| Formula | Symmetry | System | experimental value | Method | Result |
|---|---|---|---|---|---|
| CdI2-type magnesium chloride | - | neutral chlorine vacancy, +1% biaxial (0001) strain, 27-atom supercell, Mg-rich conditions | - | rVV10 | formation enthalpy 1.57 eV |
| ε-Cu3Sn | Pmmn | - | volume 14.05 Å³/atom (diffraction) | WC | cell volume per atom 14.0 Å³ per atom |
| hafnium silicate | Cmmm | (010) surface plane, d_slab = 6.6 Å | - | PBE | CBM depth below vacuum 5.21 eV |
| cesium tetrafluorobromate | C2/m | - | - | PBEsol | unit-cell edge length a 8.891 Å; cell length b 12.21 Å; unit-cell edge length c 5.574 Å |
| xenotime YPO4 | I41/amd | - | static permittivity 8.1 (xenotime, natural mineral) | PBEsol | static dielectric constant 9.0 |
| ordered Sc0.5In0.5N | I4_1/amd | (001) surface plane, d_slab = 4.5 Å | - | LDA | work function 4.21 eV |
| thortveitite-type Mn2P2O7 | C2/m | - | - | HSE03 | computed energy gap 4.20 eV |
| NiPd | R-3m | neutral palladium vacancy, 32 atoms per supercell | - | PBE | DOS near EF (about ±0.4 eV) 1.492 states/eV per atom; spin polarization ratio near the Fermi energy -63.91 %; net spin magnetisation per cell 16.85 Bohr magnetons; highest spin magnetic moment among all atomic sites 0.859 Bohr magnetons |
| chalcopyrite copper aluminum disulfide | - | neutral sulfur vacancy, 32-atom supercell, elemental reference states | - | r2SCAN | formation enthalpy 3.86 eV |
| ZrCaNP | R3m | (11-20) surface plane, d_slab = 7.1 Å | - | PBE | IP 3.80 eV |
| C49-titanium disilicide | - | - | TiSi2 (Fddd): volume 14.14 Å³/atom (diffraction) | PBEsol | cell volume per atom 14.0 Å³ per atom |
| ordered AlAs0.75P0.25 | P-43m | - | - | GFN1-xTB (tight binding) | bulk modulus K 69 GPa |